Computed values

PET-MAD-S 1.6 (machine-learned potential) gives LiCu$_{3}$ (space group Pm$\bar{3}$m) an atomic volume of 12 Å³ per atom. PET-OMat-S (machine-learned potential) gives Ru$_{5}$Au (space group P4/mmm) a lowest ω$_{opt}$(Γ) (< 0 if imaginary) of 75.99 cm-1. HSE06+D3 predicts that PF3 (space group Ama2) (at 4 GPa) has a calculated band gap of 7.3 eV. HSE06+BSE predicts that carbon disulfide (CS$_{2}$) (space group Pa$\bar{3}$) has a ground-state direct-exciton binding energy of 2.523 eV and a lowest optically allowed excitonic transition energy of 3.501 eV. vdW-DF predicts that MoCu$_{3}$RuNi$_{3}$ (space group Amm2) (remark: doubtful: it includes the strain energy of another functional's geometry) has a total-energy difference E − E(ordered Pmm2) of -32.18 meV/atom. MGGAC predicts that TaZrAl$_{4}$ (space group F$\bar{4}$3m) (using the HfZrAl$_{4}$ cell parameters) has an optical reflectance for 589 nm light of 52.99 %, a RI at 589 nm of 3.780, an optical extinction coefficient at a wavelength of 589 nm of 3.052, a RI at 193 nm of 1.390 and an optical extinction coefficient at a wavelength of 193 nm of 2.615. GGA-PBEsol predicts that Ti$_{3}$Cr$_{2}$C$_{2}$N$_{3}$ (space group I4mm) (P = 8 GPa) has a relative volume variation of -2.812 %. HSE03 gives YFe$_{2}$NiGa$_{4}$ (space group R$\bar{3}$m) a mean density of states in a window of roughly ±0.2 eV centred on E$_{F}$ of 0.355 states/eV per atom, a spin polarization P close to the Fermi level of -4.65 % and a maximum local spin moment of 2.887 Bohr magnetons. r²SCAN gives AlB4N5 (space group I-4) an atomic volume of 7 Å³ per atom. GGA-PBEsol predicts that Hg4Sn4PNAs6 (space group P1) has an atomic volume of 26 Å³ per atom. PET-OMAD-S (machine-learned potential) gives Ba$_{2}$ZnN$_{2}$ (space group I4/mmm) an atomic volume of 22 Å³ per atom. Measurements on it find a volume of 22.51 Å³/atom (diffraction). rVV10 gives C$_{6}$H$_{14}$N$_{4}$O$_{6}$ (space group P2$_{1}$/c) (+4.5% isotropic strain within the (100) plane) an elastic strain energy of 2.291 meV/atom and an average in-plane stress (tensile positive) of 0.864 GPa. SG4 gives Cs$_{4}$CdZnSn$_{2}$ (space group C2/m) (remark: without LO-TO splitting) a maximum zone-center phonon frequency (no LO-TO splitting) of 217 cm-1. r²SCAN predicts that delta′-Ti2N (space group I41/amd) (+1.2% uniaxial strain along [001]) has an a-axis lattice constant of 4.126 Å, a c lattice constant of 8.970 Å, a ρ of 4.772 g/cc, an average distance from each atom to its closest neighbor of 2.065 Å, a minimum first-shell distance around N of 2.065 Å and a maximum distance from N to its first-shell neighbors of 2.071 Å. In experiments on unstrained Ti2N (P42/mnm), the density is 4.913 g/cm³ (X-ray density). In experiments on unstrained Ti2N (δ', I41/amd), a = 4.144, c = 8.787 Å. DD-RSH-CAM predicts that Na$_{2}$H$_{16}$SO$_{12}$ (space group P$\bar{1}$) (+0.75% isotropic strain within the (001) plane) has a calculated smallest direct gap of 10.68 eV. GFN1-xTB (tight binding) predicts that Mo$_{15}$Sn$_{2}$Se$_{19}$ (space group R$\bar{3}$c) (-3% isotropic strain within the (0001) plane) has an elastic strain energy of 9.289 meV/atom and an average in-plane stress (tensile positive) of -2.317 GPa. GGA-PBEsol predicts that LaPtGe2 (space group Cmcm) has a ΔH$_{f}$ of -1.0 eV atom⁻¹. GGA-PBEsol gives Mn2NiPdAl4 (space group Pmmm) (+4.5% biaxial strain in the (001) plane, other dimensions held) a mean density of states in a window of roughly ±0.4 eV centred on E$_{F}$ of 0.536 states/eV per atom, a spin polarization P close to the Fermi level of -15.80 %, a maximum local spin moment of 2.416 Bohr magnetons, an elastic strain energy of 47.72 meV/atom and an average in-plane stress (tensile positive) of 11.87 GPa. LDA gives Au$_{4}$Ga$_{3}$Bi$_{3}$ (space group P3m1) (+0.5% isotropic strain within the (0001) plane) a mean density of states in a window of roughly ±0.2 eV centred on E$_{F}$ of 0.409 states/eV per atom. PBEsol+DMFT gives MnCo$_{3}$ (space group P4/mmm) a maximum PM-phase persistent d-shell moment of 3.075 Bohr magnetons and a maximum equal-time d-shell moment of 3.351 Bohr magnetons. SevenNet-l3i5 (machine-learned potential) gives KAgHgS$_{2}$ (space group C2/m) an atomic volume of 29 Å³ per atom. optB88-vdW predicts that WRh (space group Pmma) has a mean density of states in a window of roughly ±0.4 eV centred on E$_{F}$ of 0.615 states/eV per atom. HSE gives double perovskite Sr$_{2}$CoOsO$_{6}$ (space group I4/m) a magnetization M of 0.5 μB per atom. GGA-PBEsol gives Fe$_{4}$ZnGa (space group C2/m) (parallel spin configuration) a magnetization M of 1.5 μB per atom.